L12 AgCu3 (Pm-3m, No. 221), (001)-plane biaxial strain: +1% by PET-OMat-S (machine-learned potential) (remark: without LO-TO splitting) => top optical phonon 216 cm-1
MoSeTe (R3m), +2.4% biaxial strain in the (0001) plane by PET-OMat-S+D3(BJ) (machine-learned potential) (remark: without LO-TO splitting) => top optical phonon 309 cm-1
rock-salt FRb by RPBE (remark: without LO-TO splitting) => top optical phonon 107 cm-1; vs experimental value: highest zone-centre phonon = 156 cm⁻¹ (far-infrared reflection)
ordered Cd0.25Zn0.75O (P3m1, No. 156), uniaxial strain ε = +4.5% along [0001] by PET-OMAD-S+D3(BJ) (machine-learned potential) (remark: without LO-TO splitting) => top optical phonon 580 cm-1
zirconium nitride (ZrN) (Fm-3m, No. 225), keeping the NbN lattice by PET-MAD-S 1.6 (machine-learned potential) (remark: without LO-TO splitting) => top optical phonon 581 cm-1
silver thallium selenide (AgTlSe2) (P3m1, No. 156) by MACE-MPA-0 (machine-learned potential) (remark: without LO-TO splitting) => top optical phonon 154 cm-1
calcium yttrium tantalum fluoride (Ca2YTaF12) (C222, No. 21) by PET-MAD-S 1.6 (machine-learned potential) (remark: without LO-TO splitting) => top optical phonon 648 cm-1
magnesium iodide (MgI2), free-standing 2D crystal, -0.8% in-plane uniaxial strain perpendicular to the shortest lattice vector by GGA-PBEsol (remark: without LO-TO splitting) => top optical phonon 293 cm-1